Computed values

| Compound | Space group | Case | Theory | Atomic volume [Å³/atom] | observed |
|---|---|---|---|---|---|
| hexagonal Al1 Au1 B2 V4 | P-6m2 | - | DFT-LDA | 12 | - |
| monoclinic Al1 Ga1 In2 P3 Sb1 | Pm | (001) biaxial strain, ε = +0.8% | SevenNet-l3i5 (machine-learned potential) | 26 | - |
| monoclinic C3 Nb2 W2 | C2/m | - | PET-MAD-S 1.6 (machine-learned potential) | 12 | - |
| Pb2Zn2SeTe3 | Pmm2 | - | PET-MAD-S 1.6 (machine-learned potential) | 28 | - |
| tetragonal Ga3 La1 Ni1 | I4mm | - | PET-OMat-S (machine-learned potential) | 19 | - |
| TlGaSTe | P3m1 | - | r2SCAN+D3(BJ) | 29 | - |
| In3AlNSb3 | P3m1 | - | DFT (PBEsol) | 28 | - |
| Sn2SSe3 | Pmm2 | - | r2SCAN+rVV10 | 26 | - |
| rhombohedral P | R-3m | uniaxial [0001] strain of +2.4% | r2SCAN+D3(BJ) | 26 | unstrained P (Cmce): volume = 19.03 Å³/atom (293 K, diffraction) |
| rhombohedral Au1 Ga4 Mg5 | R-3m | - | PET-MAD-S 1.6 (machine-learned potential) | 19 | - |
| trigonal Hf9 Nb1 O3 Ta2 | P-3m1 | - | DFT (PBEsol) | 17 | - |
| rhombohedral F6 Rb1 U1 | R-3 | - | SevenNet-0 (machine-learned potential) | 19 | - |
| tetragonal Cr8 N1 | P4$_2$/mnm | - | HISS | 10 | - |
| monoclinic S2 Se4 Sn2 V1 | C2/m | - | rev-vdW-DF2 | 23 | - |
| Sc2BiSbSe6 | Cm | - | rVV10 | 27 | - |
| rhombohedral Al1 B2 Ga2 N5 | R3m | - | DFT (PBEsol) | 9 | - |